DFT results

Task: estimate the DFT (r2SCAN) result for rhombohedral CaY<sub>4</sub>ReIr<sub>2</sub>AlH<sub>24</sub> (R3m).
Answer: elastic shear modulus 32 GPa and Young's modulus (Y) 82 GPa

Q: What does r2SCAN+rVV10 give for trigonal KCu<sub>3</sub>Se<sub>2</sub> (P-3m1)?
A: The elastic shear modulus is 14 GPa and the Young's modulus (Y) is 34 GPa.

Task: estimate the r2SCAN+rVV10 result for NaC6 (P6/mmm).
Answer: elastic shear modulus 94 GPa and Young's modulus (Y) 228 GPa

Q: What does DFT (r2SCAN) give for AgCu2PSe4 (I-4)?
A: The elastic shear modulus is 21 GPa and the Young's modulus (Y) is 57 GPa.

Task: estimate the DFT (r2SCAN) result for rhombohedral CaIrAl<sub>4</sub>As<sub>2</sub> (R-3m).
Answer: elastic shear modulus 55 GPa and Young's modulus (Y) 135 GPa

Task: estimate the DFT (r2SCAN) result for hexagonal BaHgSn (P6<sub>3</sub>/mmc).
Answer: elastic shear modulus 25 GPa and Young's modulus (Y) 60 GPa

Q: What does DFT (r2SCAN) give for BaMg2Bi2 (P-3m1)?
A: The elastic shear modulus is 24 GPa and the Young's modulus (Y) is 59 GPa.

Q: What does r2SCAN+rVV10 give for tetragonal CHB (P4/nmm)?
A: The elastic shear modulus is 57 GPa and the Young's modulus (Y) is 136 GPa.

Q: What does r2SCAN+rVV10 give for tetragonal ZnBe<sub>2</sub>Se<sub>3</sub> (I-4m2)?
A: The elastic shear modulus is 45 GPa and the Young's modulus (Y) is 113 GPa.

Q: What does DFT (r2SCAN) give for tetragonal Fe<sub>2</sub>GeS<sub>4</sub> (I-42m)?
A: The elastic shear modulus is 23 GPa and the Young's modulus (Y) is 58 GPa.

Task: estimate the DFT (r2SCAN) result for orthorhombic Hf<sub>2</sub>Nb<sub>9</sub>Tc (Pmma).
Answer: elastic shear modulus 42 GPa and Young's modulus (Y) 116 GPa

Task: estimate the DFT (r2SCAN) result for hexagonal ZrBeGe (P6<sub>3</sub>/mmc).
Answer: elastic shear modulus 112 GPa and Young's modulus (Y) 263 GPa

Task: estimate the r2SCAN+rVV10 result for La4O4(O2)3 (C2/m).
Answer: elastic shear modulus 27 GPa and Young's modulus (Y) 75 GPa

Task: estimate the r2SCAN+rVV10 result for triclinic Sb<sub>3</sub>AsO<sub>6</sub> (P-1).
Answer: elastic shear modulus 14 GPa and Young's modulus (Y) 34 GPa

Task: estimate the DFT (r2SCAN) result for tetragonal YIn<sub>2</sub> (I4<sub>1</sub>/amd).
Answer: elastic shear modulus 34 GPa and Young's modulus (Y) 85 GPa

When GeTe (R3m) is measured, the shear modulus is 23.4 GPa (ultrasonic pulse-echo time of flight). When GeTe (rhombohedral, R3m) is measured, the Young's modulus is 58.5 GPa (ceramic, 300 K, derived from ultrasonic sound velocities).
Q: What does r2SCAN+rVV10 give for orthorhombic GeTe (Cmc2<sub>1</sub>)?
A: The elastic shear modulus is 14 GPa and the Young's modulus (Y) is 36 GPa.